Calculated properties

With PBEsol+D3(BJ), we obtain for cesium strontium cadmium chloride (Cs2SrCdCl6) (Fm-3m, cubic) (remark: without LO-TO splitting) a highest Γ-point phonon frequency of 301 cm⁻¹.
Calculations on Pd2In3 (P-3m1) (-1.6% biaxial strain in the (0001) plane) with HSE (remark: doubtful: the k-mesh, or the interpolation on it, may be too coarse; without LO-TO splitting) yield a highest Γ-point phonon frequency of 178 cm⁻¹.
Calculations on Ga2AlNSb2 (Imm2, orthorhombic) with HSE yield an electronic density of states near the Fermi level (within about 0.2 eV) of 0.090 states/eV per atom.
Calculations on silver rhodium selenide (AgRhSe2) (R3m, rhombohedral) with r²SCAN yield a CBM effective mass of 0.21 m₀.
With LDA (VWN), we obtain for Rb2KTlI4 (P2/m) (+2.4% uniaxial strain along [100]) a calculated minimum direct band gap of 3.276 eV.
Experiment gives Na2MgC2O6 (R-3) a volume of 10.54 Å³/atom (diffraction). Calculations on Na2MgC2O6 (R-3) with r²SCAN yield a volume of 10.3 Å^3/atom.
Calculations on Si3GeN4O2 (P1) with MS1 yield a formation energy referenced to the Cmc21 phases of Si2N2O and Ge2N2O of 2.312 meV/atom.
With r²SCAN, we obtain for magnesium cadmium mercury telluride (MgCd2HgTe4) (Amm2, orthorhombic) a lowest optical phonon frequency at Γ (imaginary shown as negative) of 21.33 cm⁻¹, an orientation-averaged phonon thermal conductivity at 300 K of 1.838 W m-1 K-1 and a directionally averaged lattice thermal conductivity at 300 K without isotope scattering of 1.856 W m-1 K-1.
With r²SCAN, we obtain for the Au-Ag-In compound AuAg2In (I4/mmm, tetragonal) a phonon-limited in-plane resistivity ρab at 300 K of 5.794 μΩ cm, a phonon-limited electrical resistivity ρc at 300 K of 8.051 μΩ cm, an electron-phonon coupling strength λ of 0.372 and an electron mean free path at 300 K of 16.16 nm.
Calculations on strontium cadmium iodide (Sr2CdI6) (P-31m, trigonal) with DFT-LDA yield a CBM effective mass of 0.36 m₀.
Calculations on CsKCd2OSe2 (Cm, monoclinic) with GGA-PBEsol yield a bulk modulus B of 23 GPa.
Calculations on Hf3RuCN3 (Pm-3m, cubic) with RPA@r2SCAN yield a formation enthalpy of -1.09 eV atom⁻¹.
With r²SCAN, we obtain for magnesium mercury sulfide (MgHg3S4) (P-43m, cubic) a bulk modulus B of 59 GPa.
Calculations on Cu3C (P6322) with HSE yield a lowest optical phonon frequency at Γ (imaginary shown as negative) of 56.62 cm⁻¹.
With r²SCAN, we obtain for A15 Cr3Ge a lowest optical phonon frequency at Γ (imaginary shown as negative) of 159.6 cm⁻¹.
With DFT-LDA, we obtain for ZrTaC2 (R-3m) a volume of 11.5 Å^3/atom.
Calculations on Mg3Hg3Zn2O8 (P4mm) with r²SCAN yield an electronic density of states near the Fermi level (within about 0.4 eV) of 0.062 states/eV per atom.
Calculations on TiW2CN2 (Amm2) with PET-OMAD-S (machine-learned potential) yield a bulk modulus B of 320 GPa.
Calculations on rubidium gold bromide (Rb4AuBr3) (Cmmm, orthorhombic) with AM05 yield a calculated minimum direct band gap of 3.526 eV.
With r²SCAN, we obtain for Mg2Zn3S3Te2 (R3m, rhombohedral) a volume of 24.5 Å^3/atom.
Calculations on calcium silver gold oxide (Ca2AgAuO4) (C2/m, monoclinic) with GGA-PBEsol (remark: doubtful) yield a direction-averaged optical dielectric constant of 8.361 and a n_avg (long-wavelength limit, mean over directions) of 2.892.
Calculations on the Ru-Cu compound RuCu4 (I4/mmm, tetragonal) with GGA-PBEsol (remark: without LO-TO splitting) yield a highest Γ-point phonon frequency of 250 cm⁻¹.
With OFR2, we obtain for Si3GeC6 (Cm, monoclinic) (ε_biax = -0.75% in the (100) plane) a calculated Eg of 0.78 eV.
Calculations on the Sr-Mg-Pt-Sn compound SrMgPt2Sn (I-4m2, tetragonal) with GAM yield an electronic density of states near the Fermi level (within about 0.2 eV) of 0.449 states/eV per atom.